When orthorhombic BeB₂C₂ in Pmmn (compare: elements) is calculated with GGA-PBEsol, the PBEsol equilibrium volume is 7.70 Å³/atom and the formation energy calculated with the PBEsol functional is -0.096 eV atom⁻¹. When Sc2FeAlSi in Pmc21 is calculated with r²SCAN, the average volume per atom is 17.2 Å³/atom. When NaSrSb in P-62m is calculated with r²SCAN, the bulk modulus B_0 is 31 GPa. We ran r²SCAN on hexagonal NiSe in P63/mmc and found that its largest atomic magnetic moment is 1.13 μ_B, its magnetic polarization J is 0.00 T and its energy by which FM order is favored over the best competing order is -179 meV per magnetic atom. We ran r²SCAN on double perovskite Ba2ScTaO6 in Fm-3m and found that its magnetization M is 0.00 Bohr magnetons per atom. We ran HSE06+D3 on trigonal Mg₂Al₂Te₂Se₃ in P-3m1 and found that its average volume per atom is 24.7 Å³/atom. We ran DD-r2SCANH on Be2P3O6F7 in R32 and found that its energy by which the lowest direct gap exceeds the band gap with the DD-r2SCANH functional is 0.00 eV. When Ni3V2O8 in P21/c is calculated with r²SCAN, the average volume per atom is 11.1 Å³/atom. Experiment gives Ni3V2O8 (Cmce) a volume of 10.70 Å³/atom (299 K, diffraction). We ran HSEsol on hexagonal LiSrAs in P-6m2 and found that its computed lowest direct bandgap is 1.47 eV, its ρ_calc is 4.00 g/cc and its E_hull (compound itself excluded from the hull) is 95 meV atom⁻¹. We ran GGA-PBE on cubic Ni₇As in Fm-3m and found that its ρ_calc is 8.99 g/cc, its E_hull (compound itself excluded from the hull) is 31 meV atom⁻¹, its cohesive energy is 4.60 eV atom⁻¹ and its N(E_F) is 1.56 per eV per atom. When monoclinic RbSc₂SbSe₅ in P2₁/m is calculated with r2SCAN+rVV10, the computed band gap is 1.32 eV. When monoclinic LiMnCl₃ in C2/m is calculated with r2SCAN+U, the ρ_calc is 2.61 g/cc and the E_hull (compound itself excluded from the hull) is 32 meV atom⁻¹. When tetragonal silver gallium sulfide is calculated with HSE06, on the structure from HSEsol, the high-frequency dielectric constant (HSE06) is 5.79. When AgGaS2 (I-42d) is measured, the electronic permittivity is 5.7 (chalcopyrite). We ran r²SCAN on orthorhombic niobium oxynitride (NbON) in Pca2₁ and found that its enthalpy of formation is -1.94 eV atom⁻¹. When ScRh3B in Pm-3m is calculated with r²SCAN, the largest atomic magnetic moment is 0.10 μ_B, the magnetic polarization J is 0.05 T and the absolute spin polarisation at the Fermi level is 6 %. We ran r2SCAN+U on triclinic Li₂VIO₇ in P1 and found that its ρ_calc is 4.07 g/cc. We ran r²SCAN on tetragonal Y₂Ir₂Sn in P4/mbm and found that its average volume per atom is 21.4 Å³/atom. We ran an optimally tuned hybrid (PBE-based, with a spin-orbit correction) on tetragonal RbPb₂ClF₄ in P4/mmm and found that its computed difference between the minimum direct gap and the fundamental gap with the optimally tuned hybrid functional is 0.50 eV. When Zn3In2S6 in P3m1 is calculated with r2SCAN+rVV10, the ρ_calc is 4.41 g/cc, the E_hull (compound itself excluded from the hull) is 73 meV atom⁻¹ and the cohesive energy is 3.43 eV atom⁻¹. Experimentally, Zn3In2S6 (hexagonal) has a density of 4.23 g/cm³. We ran r²SCAN on monoclinic cobalt(III) sulfide (Co₂S₃) in C2/m and found that its magnetization M is 0.00 Bohr magnetons per atom. When tetragonal Cs₂Fe₂AsP in P4mm is calculated with r²SCAN, the largest atomic magnetic moment is 2.86 μ_B, the magnetic polarization J is 0.00 T, the absolute spin polarisation at the Fermi level is 0.0 % and the energy by which FM order is favored over the best competing order is -323 meV per magnetic atom. We ran derived from the RPA on formation and cohesion (on PBEsol's orbitals) on rock salt-derived Mg₂NbN₃ in C2/m and found that its random-phase approximation (RPA) formation energy E_f normalized per N atom is -2.18 eV. We ran r2SCAN+U+rVV10 on orthorhombic MnWI₅ in C222₁ and found that its magnetization M is 1.14 Bohr magnetons per atom. When orthorhombic NaGe₂N₃ in Cmc2₁ is calculated with r²SCAN, the electronic contribution to the dielectric constant from r2SCAN is 4.67. We ran r2SCAN+rVV10 on Rb2MgTi5O12 in Imm2 and found that its G-modulus is 33 GPa and its E is 87 GPa. When trigonal LiTaN₂ in P3m1 is calculated with HSE, the bulk modulus K at the HSE06 level is 152 GPa, the elastic shear modulus μ at the HSE06 level is 50 GPa and the HSE06 Young's modulus is 134 GPa. When rhombohedral KNa₂Au₃As₂ in R-3m is calculated with HSE06, on r2SCAN's cells, the pressure coefficient of the HSE06 band gap is -139.8 meV per GPa. When Sr2LuBiO6 in P21/c is calculated with GGA-PBE, the enthalpy of formation is -2.42 eV atom⁻¹. We ran r2SCAN+rVV10 on Co2I3Cl in I41/acd and found that its magnetization M is 0.00 Bohr magnetons per atom. When rhombohedral Ca₂CrOsO₆ in R3 is calculated with r²SCAN, the largest atomic magnetic moment is 2.38 μ_B, the magnetic polarization J is 0.00 T and the energy by which FM order is favored over the best competing order is -61 meV per magnetic atom. When BeO in Fm-3m is calculated with r²SCAN, the ρ_calc is 3.51 g/cc, the E_hull (compound itself excluded from the hull) is 504 meV atom⁻¹ and the cohesive energy is 5.79 eV atom⁻¹. As measured, BeO (P63mc) has a density of 3.025 g/cm³ (given as relative density) and a cohesive energy of 269 kcal/mol (298 K). We ran r2SCAN+D4 on monoclinic LiCuSbO₄ in C2/c and found that its ρ_calc is 5.35 g/cc and its E_hull (compound itself excluded from the hull) is 103 meV atom⁻¹.